Simulation summary

At the r2SCAN+rVV10 level, β-GaHO2 (Pmn21) shows a lattice thermal conductivity along a at 300 K by the Boltzmann equation in r2SCAN of 19.03 W/(m K), a lattice thermal conductivity along b at 300 K by the Boltzmann equation in r2SCAN of 11.49 W/(m K), a lattice thermal conductivity along c at 300 K by the Boltzmann equation in r2SCAN of 12.11 W/(m K), a free path beyond which half of the heat is carried at 300 K by the Boltzmann equation in r2SCAN of 35.8 nm, a mean lattice thermal conductivity with one isotope of each element at 300 K by the Boltzmann equation in r2SCAN of 14.35 W/(m K) and a share of the heat-carrying phonons' scattering that is by four-phonon collisions at 300 K by the Boltzmann equation in r2SCAN of 4.0 %.
According to DFT-r2SCAN, pyrochlore Lu2O7Ru2 (remark: without scattering by spins) has a lattice thermal conductivity along a at 300 K by the Boltzmann equation in r2SCAN of 3.35 W/(m K), a lattice thermal conductivity along b at 300 K by the Boltzmann equation in r2SCAN of 3.35 W/(m K), a lattice thermal conductivity along c at 300 K by the Boltzmann equation in r2SCAN of 3.35 W/(m K), a mean lattice thermal conductivity with one isotope of each element at 300 K by the Boltzmann equation in r2SCAN of 3.36 W/(m K) and a lattice thermal conductivity in its best direction at 300 K by the Boltzmann equation in r2SCAN of 3.35 W/(m K).
At the DFT-r2SCAN level, Mn3NiO12Y4 (P-1) (remark: without scattering by electrons or spins) shows a lattice thermal conductivity along a at 300 K by the Boltzmann equation in r2SCAN of 6.25 W/(m K), a lattice thermal conductivity along b at 300 K by the Boltzmann equation in r2SCAN of 5.67 W/(m K), a lattice thermal conductivity along c at 300 K by the Boltzmann equation in r2SCAN of 6.05 W/(m K), a mean lattice thermal conductivity with one isotope of each element at 300 K by the Boltzmann equation in r2SCAN of 6.00 W/(m K) and a lattice thermal conductivity in its best direction at 300 K by the Boltzmann equation in r2SCAN of 6.28 W/(m K).
At the r2SCAN+rVV10 level, gamma-InSe shows a lattice thermal conductivity along a at 300 K by the Boltzmann equation in r2SCAN of 11.44 W/(m K), a lattice thermal conductivity along b at 300 K by the Boltzmann equation in r2SCAN of 11.44 W/(m K), a lattice thermal conductivity along c at 300 K by the Boltzmann equation in r2SCAN of 1.62 W/(m K), a free path beyond which half of the heat is carried at 300 K by the Boltzmann equation in r2SCAN of 80.5 nm, a mean lattice thermal conductivity with one isotope of each element at 300 K by the Boltzmann equation in r2SCAN of 8.31 W/(m K) and a share of the heat-carrying phonons' scattering that is by four-phonon collisions at 300 K by the Boltzmann equation in r2SCAN of 14.7 %. As measured, it has a thermal conductivity of 8.5 W/(m K) (γ, in the basal plane) and a thermal conductivity of 0.76 W/(m K) (along c, 295 K, time-domain thermoreflectance).
According to DFT-r2SCAN, AlLuO3 (Pnma) has a lattice thermal conductivity along a at 300 K by the Boltzmann equation in r2SCAN of 10.37 W/(m K), a lattice thermal conductivity along b at 300 K by the Boltzmann equation in r2SCAN of 11.55 W/(m K), a lattice thermal conductivity along c at 300 K by the Boltzmann equation in r2SCAN of 11.40 W/(m K), a free path beyond which half of the heat is carried at 300 K by the Boltzmann equation in r2SCAN of 93.0 nm, a mean lattice thermal conductivity with one isotope of each element at 300 K by the Boltzmann equation in r2SCAN of 11.14 W/(m K) and a share of the heat-carrying phonons' scattering that is by four-phonon collisions at 300 K by the Boltzmann equation in r2SCAN of 6.0 %. In experiments on it, the thermal conductivity is 11 W/(m K) (perovskite, 298 K, undoped, average of literature values) and the thermal conductivity is 11 W/(m K) (perovskite, single crystal, 298 K, undoped, approximate average of literature data).
According to DFT-r2SCAN, ordered MgTe0.75Se0.25 (P-4m2) has a lattice thermal conductivity along a at 300 K by the Boltzmann equation in r2SCAN of 12.47 W/(m K), a lattice thermal conductivity along b at 300 K by the Boltzmann equation in r2SCAN of 12.47 W/(m K), a lattice thermal conductivity along c at 300 K by the Boltzmann equation in r2SCAN of 10.08 W/(m K), a free path beyond which half of the heat is carried at 300 K by the Boltzmann equation in r2SCAN of 101.7 nm, a mean lattice thermal conductivity with one isotope of each element at 300 K by the Boltzmann equation in r2SCAN of 12.33 W/(m K) and a share of the heat-carrying phonons' scattering that is by four-phonon collisions in r2SCAN at 300 K of 16.1 %.
According to r2SCAN+rVV10, InS (P63/mmc) has a lattice thermal conductivity along a at 300 K by the Boltzmann equation in r2SCAN of 14.29 W/(m K), a lattice thermal conductivity along b at 300 K by the Boltzmann equation in r2SCAN of 14.29 W/(m K), a lattice thermal conductivity along c at 300 K by the Boltzmann equation in r2SCAN of 2.08 W/(m K), a free path beyond which half of the heat is carried at 300 K by the Boltzmann equation in r2SCAN of 65.3 nm, a mean lattice thermal conductivity with one isotope of each element at 300 K by the Boltzmann equation in r2SCAN of 10.30 W/(m K) and a share of the heat-carrying phonons' scattering that is by four-phonon collisions at 300 K by the Boltzmann equation in r2SCAN of 15.3 %.
At the DFT-r2SCAN level, MgGa2SnN4 (I-42m) shows a lattice thermal conductivity along a at 300 K by the Boltzmann equation in r2SCAN of 67.44 W/(m K), a lattice thermal conductivity along b at 300 K by the Boltzmann equation in r2SCAN of 67.44 W/(m K), a lattice thermal conductivity along c at 300 K by the Boltzmann equation in r2SCAN of 69.81 W/(m K), a free path beyond which half of the heat is carried at 300 K by the Boltzmann equation in r2SCAN of 321.1 nm, a mean lattice thermal conductivity with one isotope of each element at 300 K by the Boltzmann equation in r2SCAN of 75.74 W/(m K) and a share of the heat-carrying phonons' scattering that is by four-phonon collisions at 300 K by the Boltzmann equation in r2SCAN of 2.6 %.
According to DFT-r2SCAN, ordered Mg0.75Zn0.25Se (P-43m) has a lattice thermal conductivity along a at 300 K by the Boltzmann equation in r2SCAN of 16.21 W/(m K), a lattice thermal conductivity along b at 300 K by the Boltzmann equation in r2SCAN of 16.21 W/(m K), a lattice thermal conductivity along c at 300 K by the Boltzmann equation in r2SCAN of 16.21 W/(m K), a free path beyond which half of the heat is carried at 300 K by the Boltzmann equation in r2SCAN of 132.5 nm, a mean lattice thermal conductivity with one isotope of each element at 300 K by the Boltzmann equation in r2SCAN of 17.37 W/(m K) and a share of the heat-carrying phonons' scattering that is by four-phonon collisions at 300 K by the Boltzmann equation in r2SCAN of 15.1 %.
At the DFT-r2SCAN level, BS3Sm (Pna21) shows a lattice thermal conductivity along a at 300 K by the Boltzmann equation in r2SCAN of 1.67 W/(m K), a lattice thermal conductivity along b at 300 K by the Boltzmann equation in r2SCAN of 1.33 W/(m K), a lattice thermal conductivity along c at 300 K by the Boltzmann equation in r2SCAN of 2.09 W/(m K), a free path beyond which half of the heat is carried at 300 K by the Boltzmann equation in r2SCAN of 27.2 nm, a mean lattice thermal conductivity with one isotope of each element at 300 K by the Boltzmann equation in r2SCAN of 1.72 W/(m K) and a share of the heat-carrying phonons' scattering that is by four-phonon collisions at 300 K by the Boltzmann equation in r2SCAN of 11.0 %.
According to DFT-r2SCAN, AgCuHgS4Sn (I-4) (remark: without scattering by electrons) has a lattice thermal conductivity along a at 300 K by the Boltzmann equation in r2SCAN of 1.06 W/(m K), a lattice thermal conductivity along b at 300 K by the Boltzmann equation in r2SCAN of 1.06 W/(m K), a lattice thermal conductivity along c at 300 K by the Boltzmann equation in r2SCAN of 0.86 W/(m K), a mean lattice thermal conductivity with one isotope of each element at 300 K by the Boltzmann equation in r2SCAN of 1.00 W/(m K) and a lattice thermal conductivity in its best direction at 300 K by the Boltzmann equation in r2SCAN of 1.06 W/(m K).
According to DFT-r2SCAN, Ba3Fe3O14Si2Ta (P321) (remark: without scattering by spins) has a lattice thermal conductivity along a at 300 K by the Boltzmann equation in r2SCAN of 1.72 W/(m K), a lattice thermal conductivity along b at 300 K by the Boltzmann equation in r2SCAN of 1.72 W/(m K), a lattice thermal conductivity along c at 300 K by the Boltzmann equation in r2SCAN of 2.77 W/(m K), a mean lattice thermal conductivity with one isotope of each element at 300 K by the Boltzmann equation in r2SCAN of 2.08 W/(m K) and a lattice thermal conductivity in its best direction at 300 K by the Boltzmann equation in r2SCAN of 2.77 W/(m K).
At the r2SCAN+rVV10 level, BaCdAsF (P4/nmm) shows a lattice thermal conductivity along a at 300 K by the Boltzmann equation in r2SCAN of 4.10 W/(m K), a lattice thermal conductivity along b at 300 K by the Boltzmann equation in r2SCAN of 4.10 W/(m K), a lattice thermal conductivity along c at 300 K by the Boltzmann equation in r2SCAN of 2.56 W/(m K), a free path beyond which half of the heat is carried at 300 K by the Boltzmann equation in r2SCAN of 34.8 nm, a mean lattice thermal conductivity with one isotope of each element at 300 K by the Boltzmann equation in r2SCAN of 3.60 W/(m K) and a share of the heat-carrying phonons' scattering that is by four-phonon collisions at 300 K by the Boltzmann equation in r2SCAN of 7.1 %.
According to DFT-r2SCAN, MoO7TeZn2 (P21) has a lattice thermal conductivity along a at 300 K by the Boltzmann equation in r2SCAN of 1.68 W/(m K), a lattice thermal conductivity along b at 300 K by the Boltzmann equation in r2SCAN of 1.33 W/(m K), a lattice thermal conductivity along c at 300 K by the Boltzmann equation in r2SCAN of 1.31 W/(m K), a free path beyond which half of the heat is carried at 300 K by the Boltzmann equation in r2SCAN of 16.8 nm, a mean lattice thermal conductivity with one isotope of each element at 300 K by the Boltzmann equation in r2SCAN of 1.45 W/(m K) and a share of the heat-carrying phonons' scattering that is by four-phonon collisions at 300 K by the Boltzmann equation in r2SCAN of 15.2 %.
At the DFT-r2SCAN level, O6Si2Sn (C2/c) shows a lattice thermal conductivity along a at 300 K by the Boltzmann equation in r2SCAN of 10.98 W/(m K), a lattice thermal conductivity along b at 300 K by the Boltzmann equation in r2SCAN of 12.11 W/(m K), a lattice thermal conductivity along c at 300 K by the Boltzmann equation in r2SCAN of 16.28 W/(m K), a free path beyond which half of the heat is carried at 300 K by the Boltzmann equation in r2SCAN of 77.2 nm, a mean lattice thermal conductivity with one isotope of each element at 300 K by the Boltzmann equation in r2SCAN of 12.94 W/(m K) and a share of the heat-carrying phonons' scattering that is by four-phonon collisions at 300 K by the Boltzmann equation in r2SCAN of 8.8 %.
According to r2SCAN+rVV10, CdCsGdTe3 (Cmcm) (remark: without scattering by spins) has a lattice thermal conductivity along a at 300 K by the Boltzmann equation in r2SCAN of 1.49 W/(m K), a lattice thermal conductivity along b at 300 K by the Boltzmann equation in r2SCAN of 0.45 W/(m K), a lattice thermal conductivity along c at 300 K by the Boltzmann equation in r2SCAN of 1.03 W/(m K), a mean lattice thermal conductivity with one isotope of each element at 300 K by the Boltzmann equation in r2SCAN of 1.00 W/(m K) and a lattice thermal conductivity in its best direction at 300 K by the Boltzmann equation in r2SCAN of 1.49 W/(m K).